First-principles data

Q: What does PET-OMAD-S (machine-learned potential) give for Pd4GeSi (space group P-6) (remark: without LO-TO splitting)?
A: The highest optical phonon frequency at Γ is 390 cm-1.

Task: estimate the DFT-PBEsol result for ordered Si2.5Ge0.5N4 (space group No. 6) (+1.5% uniaxial deformation along [100], cell otherwise fixed).
Answer: nearest-neighbor distance averaged over all atoms 1.750 Å, shortest bond length from N to its first coordination sphere 1.726 Å and maximum first-shell N–neighbour separation r_max 1.845 Å

Q: What does PBE+D3(BJ) give for WMoS2Se2 (space group P3m1) (+3% biaxial strain in the (0001) plane)?
A: The computed lowest direct bandgap is 1.156 eV.
In the lab, WMoS2Se2 (alloy, P63/mmc) shows an optical gap of 1.74 eV (nanostructure, UV-Vis absorbance).

Q: What does mBJ give for Sr2InTaO6 (space group No. 225)?
A: The me* is 1.93 m0.

Task: estimate the DFT-PBEsol result for a sheet of Mg2Cd2I5Cl3.
Answer: E_vac − E_VBM 6.1 eV

Q: What does DFT (LDA) give for CoSbO4 (space group No. 119) ((100)-plane biaxial strain: +0.8%) (remark: doubtful)?
A: The highest spin moment of any atom is 0.601 μB.

Task: estimate the DFT-PBEsol result for Cu6Al5 (space group No. 15) ((001)-plane biaxial strain: +3%).
Answer: cell length a 10.81 Å, b-axis lattice constant 6.901 Å, unit cell dimension c 8.768 Å, crystal density 5.364 g/cm³, nearest-neighbor distance averaged over all atoms 2.449 Å and shortest bond length from Cu to its first coordination sphere 2.420 Å

Task: estimate the DFT-PBEsol result for GaScO3 (space group No. 146) (remark: doubtful).
Answer: direction-averaged hole mass mh (harmonic mean) 2.239 m0

Q: What does DFT-PBE give for CaAl2Ge2 (space group No. 164) (under uniaxial strain of +0.8% in the [0001] direction)?
A: The mean ε_trans is -0.139 %.

Q: What does DFT (r2SCAN) give for cubic Mn3Ga (space group No. 225) (remark: not the ground state)?
A: The DOS within ~0.2 eV of EF is 0.586 states/eV per atom, the average band velocity magnitude at EF is 2.496 10⁵ m/s, the degree of spin polarisation around EF is 62.07 % and the highest spin moment of any atom is 2.929 μB.
In experiments on Mn3Ga (I4/mmm), the ordered moment is 2 μB (powder, for Mn, neutron diffraction).

Q: What does GFN1-xTB (tight binding) give for SnGeSi4 (space group Imm2)?
A: The average volume per atom is 24 Å^3/atom.

Task: estimate the MACE-MPA-0 (machine-learned potential) result for Li2TaVO6 (space group R3) (+2% uniaxial strain along [0001]).
Answer: ΔE vs. the undeformed cell 2.266 meV atom⁻¹ and uniaxial stress (+ tensile, − compressive) 3.515 GPa

Q: What does DFT (LDA) give for YFeO3 (space group P63/mmc) (spins ferromagnetic)?
A: The DOS within ~0.2 eV of EF is 0.624 states/eV per atom, the degree of spin polarisation around EF is 11.04 % and the highest spin moment of any atom is 3.272 μB.

Q: What does DFT (r2SCAN) give for layered LiRhO2 (space group No. 166)?
A: The B0 is 135 GPa.

Q: What does PET-OMat-S (machine-learned potential) give for WMo2 (space group No. 164) ((0001)-plane biaxial strain: +3.6%)?
A: The average volume per atom is 17 Å^3/atom.

Q: What does GW (G₀W₀@PBE) give for ordered In0.5Al0.5N (space group No. 156)?
A: The computed lowest direct bandgap is 1.733 eV.
In the lab, In0.5Al0.5N (alloy, wurtzite, P63mc) shows an optical gap of 2.56 eV (film, sputtered on sapphire, degenerate n-type 10^20-10^21 cm-3, Burstein-Moss shifted).

Task: estimate the PBEsol0 result for ordered InSb0.25As0.75 (space group No. 156) (+1.6% biaxial strain parallel to (0001), zero out-of-plane strain).
Answer: computed lowest direct bandgap 0.671 eV

Task: estimate the GW (G₀W₀@PBE) result for InGa3Se3S (space group No. 156) (at a pressure of 4 GPa).
Answer: computed energy band gap 1.3 eV

Task: estimate the hybrid DFT (HSE06) result for YN (space group F-43m) (remark: doubtful: it includes the strain energy of another functional's geometry).
Answer: relative energy (rocksalt phase = 0) 285.1 meV atom⁻¹

Task: estimate the DFT-PBEsol result for Ga5AlAs6 (space group No. 25).
Answer: average volume per atom 23 Å^3/atom

Q: What does PET-OMAD-S (machine-learned potential) give for In2B2P3Sb (space group No. 35)?
A: The frequency of the lowest Γ-point optical mode (negative values denote imaginary frequencies) is 36.57 cm-1.

Task: estimate the DFT-PBE result for ruthenium monosilicide (RuSi) (space group No. 198) (same cell size and shape as CoSi).
Answer: computed energy band gap 0.2 eV

Q: What does DFT (LDA) give for GaAlB2N4 (space group P3m1)?
A: The formation energy from the elements is -1.1 eV per atom.

Q: What does DFT-PBE give for K2NiAs2 (space group No. 63)?
A: The average volume per atom is 27 Å^3/atom.
Measurements on it find a volume of 26.32 Å³/atom (diffraction).

Task: estimate the DFT (r2SCAN) result for ordered Sn0.25Si0.75O2 (space group No. 12) ((010)-plane biaxial strain: -1%).
Answer: me* 0.40 m0

Q: What does B3LYP give for zinc-blende AlP (space group F-43m)?
A: The computed lowest direct bandgap is 4.479 eV.
Measurements on it find a smallest direct gap of 3.62 eV (zincblende, 298 K).

Task: estimate the LDA (VWN) result for C15 NbCr2 (space group No. 227) ((111)-plane biaxial strain: +2%).
Answer: DOS within ~0.2 eV of EF 1.120 states/eV per atom

Q: What does DFT (LDA) give for simple cubic silicon ((111)-plane biaxial strain: -1%)?
A: The computed energy band gap is 0.0 eV.
Measurements on unstrained Si (Fd-3m) find a band gap of 1.11 eV (300 K).

Q: What does EAM (force field) give for Ti3Al5 (space group No. 47) ((001)-plane biaxial strain: +1.5%)?
A: The ΔE vs. the undeformed cell is 3.674 meV atom⁻¹ and the average of the two in-plane principal stresses (tension taken as positive) is 2.251 GPa.

Q: What does optB88-vdW give for a 2D sheet of ferrous bromide (FeBr2) (same cell size and shape as CuBr2)?
A: The work function is 5.7 eV.

Q: What does DFT-PBEsol give for In2ScAl2N5 (space group No. 160)?
A: The direction-averaged hole mass mh (harmonic mean) is 0.581 m0.

Task: estimate the DFT (r2SCAN) result for orthorhombic NaO4Cl (space group Cmcm).
Answer: computed lowest direct bandgap 6.627 eV